La$_3$Mn$_2$N$_5$ [Immm] by PBEsol (remark: not the ground state) => formation energy -1.07 eV atom⁻¹
wolframite-type ScTaO$_4$, (1 1 0) facet, film 11.0 angstroms in thickness by TASK => E$_{vac}$ − E$_{CBM}$ 2.18 eV
Sc$_2$In$_3$GaN$_6$ [Pm], neutral In-on-Sc antisite (site 2 of 2), cell size N$_{atoms}$ = 24 by B3LYP => computed maximum gap around the Fermi energy 1.814 eV, computed occupied-unoccupied gap 1.814 eV
GeTaO3 [C2] by r2SCAN => mass density 6.393 g/cm^3, avg. NN distance r$_{NN}$ 1.994 Å, a 5.277 Å, unit-cell edge length b 9.078 Å, lattice constant c 6.742 Å, ∠(a, c) of the conventional cell 104.1 degrees
MnRu$_5$Ga$_4$ [P4/mmm] by PET-OMat-S (machine-learned potential) => elastic modulus C$_{44}$ 101.8 GPa, polycrystalline Poisson's ratio ν (Hill average) 0.301, polycrystalline longitudinal elastic wave velocity v$_l$ 5.536 km/s, shear sound speed (polycrystalline) 2.952 km/s, Debye temperature Θ$_D$ from the average sound velocity 409.7 K
CeRhPb [P-62m], neutral Rh vacancy (next to 6 Ce and 3 Pb), 27-atom cell by v2-sregTM => total magnetization of the cell 4.485 μ_B, maximum spin magnetic moment on a single atom 0.652 μ_B
ordered Ga$_{0.5}$Al$_{0.5}$Se, Bi atom occupying a Se lattice site (next to 3 Ga) in a sheet, doped with 5.56% bismuth by vdW-DF2 (remark: doubtful) => work function φ 4.92 eV
MgTe [R-3m], neutral F interstitial, 28-atom cell by r2SCAN+D3(BJ) => maximum change in position of a host atom 0.643 Å
YAgS$_2$ [C2/m], neutral Y vacancy defect, 32-atom supercell, elemental reference states by HSE06 (remark: doubtful: it includes the strain energy of another functional's geometry) => energy of formation 10.17 eV
Y6C3BrCl5 [Cm] by rev-vdW-DF2 => formation energy -1.69 eV atom⁻¹
Nb$_2$VN$_3$ [R32], neutral vanadium-on-Nb antisite, cell size N$_{atoms}$ = 24 by PBEsol => density of states within about 0.4 eV of the Fermi energy 0.208 states/eV per atom
Sr$_2$Pt$_3$Sn [R-3m] by vdW-DF2 => density of states within about 0.4 eV of the Fermi energy 0.445 states/eV per atom
Nb$_5$VW$_4$ [P4/mmm], (1 0 1) facet, film 9.4 angstroms in thickness by PBEsol => surface formation energy 3.44 J m⁻²
MgSO$_4$ [I-4], Se atom occupying a S lattice site, 1/4 substitution by HSE03 => computed maximum gap around the Fermi energy 6.403 eV, computed occupied-unoccupied gap 6.403 eV
beta-PtO$_2$ [Pnnm], (1 1 0) facet, film 15.9 angstroms in thickness by PBEsol => computed energy gap 0.00 eV; vs measured: PtO2 (P-3m1): band gap = 1.3 eV (film, optical)
BiMnO$_3$ [Pnma], (0 0 1) facet, film 8.1 angstroms in thickness by r2SCAN => avg. NN distance r$_{NN}$ 1.983 Å, height difference between the highest and lowest nuclei in the film 7.197 Å, shortest interatomic distance 1.861 Å